Simulation summary

We ran MS2 on VAsBr (space group P3m1) and found that its magnetic moment per atom is 0.34 μ_B/atom.

We ran PBE on trigonal Co2Pd (space group P-3m1, trigonal) and found that its lattice constant a is 2.629 Å, its lattice parameter c is 6.301 Å, its density ρ is 9.875 g/cm³, its average nearest-neighbour interatomic distance is 2.495 Å and its smallest interatomic separation is 2.427 Å.

We ran PBEsol on a sheet of Fe3NiI4Br4 (remark: doubtful: the cell and its end members may not have kept one structure) and found that its mixing energy relative to isostructural NiIBr and FeIBr sheets is 3.850 meV atom⁻¹.

When a two-dimensional (2D) nanosheet of hexagonal Al2SeS (space group P6_3mc, hexagonal) (1-layer-thick film) is calculated with optB88-vdW (remark: doubtful), the hole conductivity effective mass (directional harmonic mean) is 2.540 m_e.

When the (100) surface plane of orthorhombic Ga2Al3P3As2 (space group Imm2, orthorhombic) (5.9 Å thin film) is calculated with PET-MAD-S 1.6 (machine-learned potential), the surface energy per unit area is 0.92 J/m².

When the (11-20) surface plane of trigonal Ge2Sn (space group P-3m1, trigonal) (hydrogen-terminated film, 8.4 Å thick) is calculated with r2SCAN (remark: doubtful: it includes the strain energy of another functional's geometry), the surface energy γ relative to the bulk crystal and gas-phase H2 is 0.362 J/m².

We ran PBEsol on Ag substituting for Pd (next to 4 Pd and 8 Ti) in Ti2Pd3 (space group Cmcm) (16.7% Ag) and found that its density of states within about 0.4 eV of the Fermi energy is 0.900 states/eV per atom.

When thortveitite-type Mg2As2O7 (space group C2/m) is calculated with SevenNet-0 (machine-learned potential), the ΔE_f is -1.88 eV/atom.

Experimentally, BN (hexagonal (h-BN), P63/mmc) has a smallest direct gap of 6.4 eV (film, 300 K, photocurrent spectroscopy). When the (10-10) surface plane of wurtzite boron nitride (8.8 Å thin film) is calculated with RPBE, the calculated direct gap E_g,dir is 4.674 eV.

We ran PBEsol on trigonal InGaSb2 (space group P3m1, trigonal) and found that its ΔE_f is -0.08 eV/atom.

We ran r2SCAN on monoclinic Sn9Si7 (space group Cm, monoclinic) and found that its ΔE_f is 0.15 eV/atom.

We ran PBE on the (11-20) surface plane of hexagonal close-packed elemental ruthenium (6.8 Å thin film) and found that its surface energy per unit area is 3.38 J/m².

When the (010) surface plane of monoclinic YCN (space group C2/m, monoclinic) (5.6 Å thin film) is calculated with r2SCAN, the E_vac − E_VBM is 2.57 eV.

We ran LDA on the (110) surface of VFeCoAl (space group F-43m) (7.9 Å film) and found that its average nearest-neighbour interatomic distance is 2.317 Å, its height difference between the highest and lowest nuclei in the film is 6.393 Å and its smallest interatomic separation is 2.227 Å.

We ran PBE on the (110) surface plane of orthorhombic GeSiO4 (space group C222_1, orthorhombic) (10.0 Å thin film) (remark: doubtful: it includes the strain energy of another functional's geometry) and found that its surface energy per unit area is 1.11 J/m².

When the (11-20) surface plane of rhombohedral PbCdSSe (space group R3m, rhombohedral) (4.1 Å thin film) is calculated with HSE03, the calculated direct gap E_g,dir is 2.815 eV.

We ran PET-OMAD-S (machine-learned potential) on the (11-20) surface of NaScSTe (space group R3m) (6.0 Å film) and found that its surface energy per unit area is 0.66 J/m².

When the (110) surface of WMoGe2Si2 (space group C2/m) (12.0 Å film) is calculated with r2SCAN (remark: doubtful: it includes the strain energy of another functional's geometry), the surface energy per unit area is 1.88 J/m².

We ran PBE+D3(BJ) on a two-dimensional (2D) nanosheet of trigonal TaPbPCl (space group P3m1, trigonal) (3L) (remark: doubtful) and found that its work function Φ is 3.78 eV.

We ran PBEsol on rhombohedral RuAl (ruthenium monoaluminide) (space group R-3m, rhombohedral) and found that its density of states within about 0.4 eV of the Fermi energy is 0.755 states/eV per atom.

We ran PBEsol on the (010) surface plane of orthorhombic WMn (space group Cmmm, orthorhombic) (10.7 Å thin film) and found that its magnetic moment per atom is 0.64 μ_B/atom.

We ran r2SCAN+rVV10 on the (100) surface plane of orthorhombic Bi2Se3 (dibismuth triselenide) (space group Pnma, orthorhombic) (11.7 Å thin film) and found that its E_vac − E_VBM is 5.48 eV.

We ran SevenNet-l3i5 (machine-learned potential) on a neutral vacant Ga site (4-fold site) in triclinic GaAlO3 (space group P1, triclinic) (30-atom simulation cell, with respect to the elemental phases) and found that its formation energy E_f is 8.93 eV.

We ran PBEsol on an As atom occupying a Ge lattice site (site 1 of 5) in rhombohedral Ge5Si9 (space group R3m, rhombohedral) (sublattice concentration 1/15) and found that its substitution energy is 0.57 eV.

When the (010) surface of ScAl5N6 (space group C2/m) (13.2 Å film) is calculated with vdW-DF-cx, the E_vac − E_VBM is 4.79 eV.

We ran PBEsol on the (010) surface plane of FeB-type hafnium monosilicide (space group Pnma, orthorhombic) (3.8 Å thin film) and found that its surface energy per unit area is 2.17 J/m².

When the (0001) surface plane of corundum-type gallium sesquioxide (11.2 Å thin film) is calculated with LDA (remark: doubtful: it includes the strain energy of another functional's geometry), the surface energy per unit area is 1.60 J/m².

When the (11-20) surface plane of rhombohedral TiNiSi4 (space group R-3m, rhombohedral) (9.1 Å thin film) is calculated with r2SCAN, the density of states within about 0.2 eV of the Fermi energy is 0.379 states/eV per atom.

We ran PBEsol on Au5CuSn6 (space group C2/m) and found that its lattice constant a is 13.18 Å, its lattice parameter b is 4.324 Å and its lattice parameter c is 9.196 Å.

When Sc2ZnSnO6 (space group R3) is calculated with PBEsol, the lattice constant a is 5.305 Å and the lattice parameter c is 14.24 Å.

We ran PW91 on a two-dimensional (2D) nanosheet of Ge2S3Se (remark: doubtful) and found that its EA is 5.61 eV.

When a two-dimensional (2D) nanosheet of rhombohedral GaSbTe3 (space group R3m, rhombohedral) (3L) is calculated with PBE+D3(BJ) (remark: doubtful), the density of states within about 0.2 eV of the Fermi energy is 0.329 states/eV per atom.